Computed values

Crystal & Space group & Case & measured & Functional & Volume [Å³/atom] \\
\hline
tetragonal ZnAgAu$_{2}$ & P4/mmm & at 6 GPa & - & r2SCAN meta-GGA & 15.8 \\
Ti4MoWC4 & Pm, no. 6 & biaxial ε_∥ = +0.75%, (001) plane & - & HSE06 hybrid DFT & 11.5 \\
alpha-germanium telluride & - & at 0.5 GPa & GeTe (Fm-3m) at ambient pressure: volume = 26.81 Å³/atom (diffraction) & r2SCAN meta-GGA & 27.5 \\
monoclinic CaSrO$_{4}$ & C2 & - & - & DFT (PBEsol) & 13.7 \\
hexagonal SnTi$_{2}$N & P6$_{3}$/mmc & - & - & DFT-LDA & 13.8 \\
monoclinic CaSrI$_{3}$Br & C2/m & - & - & r2SCAN+D3(BJ) & 41.5 \\
monoclinic ZnZr$_{2}$N & C2/m & - & - & r2SCAN+rVV10 & 15.9 \\
tetragonal MoSiSb & P4/nmm & - & - & DFT-LDA & 17.1 \\
monoclinic TeCl$_{3}$ & Cm & at 4 GPa & - & HSE06+D3 & 25.1 \\
monoclinic Ge$_{2}$TeSe & Pm & - & - & DFT (PBEsol) & 24.5 \\
tetragonal potassium pentafluoroaluminate & P4/mmm & - & volume = 16.45 Å³/atom (diffraction) & PET-MAD-S 1.6 (machine-learned potential) & 16.0 \\
tetragonal Co$_{3}$TaTi$_{4}$ & P4/mmm & -0.8% uniaxial strain along [110] & - & EAM (force field) & 15.1 \\
cubic ZnRuK$_{2}$C$_{6}$N$_{6}$ & Fm$\bar{3}$m & - & - & HSE06 hybrid DFT & 18.6 \\
cubic PdRb$_{2}$H$_{6}$ & Fm$\bar{3}$m & +1.6% uniaxial strain along [110] & - & DFT (PBEsol) & 16.9 \\
La2YScO8 & Cm & - & - & r2SCAN+D3(BJ) & 13.5 \\
hexagonal Ru$_{3}$Ta & P6$_{3}$/mmc & - & - & DFT-LDA & 14.1 \\